Calculated properties

r²SCAN gives YGaO3 [R32] (R32 order with 71% unlike pairs) an average volume per atom of 12.0 Å³ per atom.
GGA-PBE gives orthorhombic Cu<sub>3</sub>Ge (+2.4% [001]/[100] shear strain) a D(E) averaged from about 0.2 eV below to about 0.2 eV above E<sub>F</sub> of 0.281 states/eV per atom, an E(ε) − E(0) of 1.121 meV/atom and a τ<sub>shear</sub> of 1.217 GPa.
SCAN predicts that LiTiPt2 [Fm-3m] (remark: doubtful: it includes the strain energy of another functional's geometry) has a formation energy per atom of -1.02 eV atom⁻¹.
GGA-PBEsol gives zinc blende ZnS [F-43m] (+1% [111] uniaxial strain) a frequency of the lowest Γ-point optical mode (negative values denote imaginary frequencies) of 275.9 cm^-1, an average high-frequency dielectric constant of 6.068, an orientationally averaged refractive index in the long-wavelength limit of 2.463 and a refractive index difference n<sub>e</sub> − n<sub>o</sub> of 0.016. Experimentally, unstrained ZnS (sphalerite, F-43m) has a refractive index of 2.368 (visible). Experimentally, unstrained ZnS (wurtzite, P63mc) has a size of the birefringence of 0.02. Experimentally, unstrained ZnS (zinc blende, F-43m) has an electronic permittivity of 5.1.
r²SCAN predicts that Nb<sub>3</sub>Ta<sub>3</sub>Ti<sub>2</sub>C<sub>4</sub> [P3m1] (-1% [0001] uniaxial strain) has an average volume per atom of 13.7 Å³ per atom.
PET-OMAD-S (machine-learned potential) predicts that InBi [P4/nmm] (+0.5% biaxial strain in the (001) plane) has an average volume per atom of 29.1 Å³ per atom. Experiment gives unstrained InBi (P4/nmm) a volume of 29.88 Å³/atom (diffraction).
LDA predicts that VAlSe<sub>4</sub> [I-4] ((001) biaxial strain, ε = +1.2%) has a calculated E<sub>g</sub>^dir of 0.722 eV.
EDIP (force field) gives R8 Si [R-3] (remark: doubtful: it relaxed to a cell whose proportions differ from the given one's by over 8%; without LO-TO splitting) a highest phonon wavenumber at q = 0 (without LO–TO splitting) of 588 cm^-1. In experiments on Si (Fd-3m), the highest zone-centre phonon is 520 cm⁻¹ (Raman scattering).
r²SCAN gives ReMoTe<sub>4</sub> [P-6m2] (at 3 GPa) a spin polarization near E<sub>F</sub> of 94.94 % and a largest local magnetic moment (spin contribution) of 1.031 μ_B.
SCAN gives K<sub>4</sub>Sb<sub>3</sub>Br<sub>3</sub> [Cm] (remark: doubtful: it includes the strain energy of another functional's geometry) a formation energy per atom of -1.08 eV atom⁻¹.
GGA-PBEsol gives Ni5Au2 [C2/m] (-2% biaxial strain in the (001) plane) a calculated VBM–CBM gap of 0.00 eV.
optB88-vdW gives AgTiCo<sub>2</sub> [Pmm2] a magnetic moment of 0.26 μB per atom.